zinc dicyanoaurate [C2/c]; r2SCAN+rVV10; shear modulus: 12 GPa; Young's modulus: 31 GPa
Lu1 O3 V1 [Pnma]; r2SCAN+U; net magnetic moment μ: 0.40 μB per atom
Li2CdGeS4 [I-4]; r²SCAN; heat of formation: -0.99 eV per atom
Ge1 Ra2 S4 [Pnma]; r2SCAN+rVV10; calculated density: 5.49 g/cm³; energy relative to the most stable decomposition products: -30 meV per atom; energy of cohesion: 4.50 eV per atom
Mo2 Ru1 V3 [Cmmm]; the RPA on formation and cohesion (on r2SCAN's orbitals); ΔEf^RPA: -0.24 eV per atom
Heusler Pd₂MnSn; r²SCAN; atomic volume: 16.3 Å³/atom; vs observed: volume 16.25 Å³/atom (diffraction)
MoPt2-type VPt₂ [Immm]; r²SCAN; calculated density: 16.78 g/cm³; energy relative to the most stable decomposition products: -40 meV per atom; energy of cohesion: 5.96 eV per atom; D(EF): 0.55 per eV per atom
B6 Ni21 Sc2 [Fm3̄m]; r²SCAN; net magnetic moment μ: 0.04 μB per atom
C1 Sc3 Zn1 [Pm3̄m]; r²SCAN; maximum on-site magnetic moment: 0.15 μB; magnetization: 0.11 T; magnitude of the spin polarisation of the Fermi-level density of states: 52 %; energy by which FM order is favored over the best competing order: 12 meV per magnetic atom
Cu1 In1 Mg2 Se4 [I4̄2m], light: 638, lifetime: 1, gap: HSE06, bands: semilocal; a photovoltaic cell's simulation (drift-diffusion, with HSE06's gap and AMSET on r2SCAN's bands); laser power converter efficiency at a wavelength of 638 nm: 51.8 %; Voc under 638 nm laser irradiation: 1.38 V; short-circuit current per unit incident power under 638 nm laser illumination: 490 mA/W; fill factor under 638 nm laser illumination: 76 %
NbVCl6 [P-31m]; r2SCAN+U+rVV10; heat of formation: -1.52 eV per atom
Ga1 O6 Sm3 [Cmc2₁]; GW (G₀W₀@HSE06) (remark: 4f levels left out); computed band gap Eg: 6.26 eV
scandium(III) selenide [Fddd]; HSE06; computed minimum direct band gap: 1.38 eV; vs observed: band gap 2.13 eV
La1 N1 Ni1 [P4₂/mmc]; r²SCAN; heat of formation: -0.95 eV per atom
Ra8Y4CuMo3O24 [I4/mmm]; r2SCAN+U+rVV10; maximum on-site magnetic moment: 0.70 μB; magnetization: 0.00 T; energy by which FM order is favored over the best competing order: -8 meV per magnetic atom
ZrIrAl5 [P4/mmm]; r²SCAN; atomic volume: 17.0 Å³/atom